Simulation summary

Li3Al2GaO6 (No. 12); PBEsol; theoretical min. direct gap: 5.411 eV
Bi2OSe2 (P4/nmm); LDA; theoretical min. direct gap: 0.719 eV
ZrTi3O8 (No. 65); PBE+U; theoretical min. direct gap: 2.454 eV
Lu2TaNbO8 (Immm), +2.4% uniaxial strain along [001]; SCAN; theoretical min. direct gap: 2.782 eV
beta-NaS (P63/mmc), +1% biaxial strain in the (0001) plane, other dimensions held; GW (G0W0 from PBE); theoretical min. direct gap: 2.990 eV
4H-ZnS (No. 186), +1.6% biaxial strain in the (10-10) plane; GW (G0W0 from PBE); theoretical min. direct gap: 3.179 eV [measured: unstrained ZnS (4H, P63mc): band gap 3.85 eV]
Ba2YGaTe5 (No. 36), -3.6% uniaxial strain along [001]; HSE06@PBE; theoretical min. direct gap: 0.867 eV [measured: unstrained Ba2YGaTe5 (Cmc21): band gap 1.08 eV (powder, diffuse reflectance)]
SnPtS2Se2, 2D sheet, +2.4% biaxial strain in its plane; PBE; theoretical min. direct gap: 1.407 eV